C8H10N2 (P21/c): calculated and measured properties

Volume: calculated: HSE06+D3(BJ) 8.87 Å³/atom; r2SCAN+D3(BJ) 8.589 Å³/atom; CHGNet 0.3.0+D3(BJ) (machine-learned potential) 8.625 Å³/atom; rVV10 8.562 Å³/atom; r2SCAN+rVV10 8.336 Å³/atom; PET-MAD-S 1.6+D3(BJ) (machine-learned potential) 8.84 Å³/atom | lab: 9.35 Å³/atom (295 K, diffraction)